Computed values

* GaSe, isolated sheet, double layer, interlayer rotation 180°, Se–Se eclipsed across the interface: PBEsol+D3(BJ) ionization energy 5.6 eV
* ordered Ga0.5Al0.5P (space group #160): GFN1-xTB (tight binding) volume 22 Å³ per atom
* Ag2AlGaTe4 (space group #156), 1/1 superlattice: PET-MAD-S 1.6 (machine-learned potential) bulk modulus 43 GPa
* TaWMo2As2P2 (space group #6), 1/1 superlattice: SevenNet-l3i5 (machine-learned potential) formation energy -0.5 eV per atom
* ordered Al0.5Ga0.5N (space group #156), 2/2 superlattice: DFT (PBE) density 4.624 g/cm³, mean distance to the nearest neighbour 1.925 Å, lattice constant a 3.173 Å, lattice constant c 10.28 Å, mean distance from Ga to its 4 nearest neighbours 1.957 Å, mean distance from Al to its 4 nearest neighbours 1.919 Å
* ScGaS3, isolated sheet: PBE+D3(BJ) (remark: doubtful) electron affinity 3.9 eV
* Li2Cu2TiS4 (space group #8), 2/2 superlattice: PET-OMAD-S (machine-learned potential) volume 18 Å³ per atom
* Ga2TeSe, sheet, two layers, turned 180°, Te over Ga: MACE-MPA-0+D3(BJ) (machine-learned potential) binding energy of the two layers 0.339 J/m²
* Ga6P5As (space group #8): MACE-MPA-0+D3(BJ) (machine-learned potential) volume 21 Å³ per atom
* CdZnSSe (space group #160): PBEsol0 theoretical band gap 2.6 eV; vs lab value: Cd0.5Zn0.5S0.5Se0.5 (wurtzite, P63mc): band gap 2.45 eV (film, 300 K, optical transmission)
* KLaHfTiO6 (space group #25), 2/2 superlattice: DFT (PBE) electron effective mass 1.08 electron masses
* BN, sheet, two layers, parallel, N over B: rev-vdW-DF2 (remark: doubtful) ionization energy 5.9 eV